BaAu2S2 (I41/amd): calculated and measured properties

Band gap: measured: 2.49 eV (optical gap, at an unstated temperature) | calculated: r²SCAN 1.90 eV; HSE06 2.46 eV; HSEsol 2.36 eV; PBE 1.68 eV; TASK 2.68 eV; r2SCAN+rVV10 1.79 eV; r2SCANh 2.50 eV
Volume: measured: 26.10 Å³/atom (293 K, diffraction) | calculated: PBE 27.76 Å³/atom; r2SCANh 27.1 Å³/atom; HSEsol 26.16 Å³/atom; the RPA on the volume (on PBEsol's orbitals) 26.47 Å³/atom; r2SCAN+rVV10 26.3 Å³/atom; HSE06 27.45 Å³/atom; r²SCAN 27.08 Å³/atom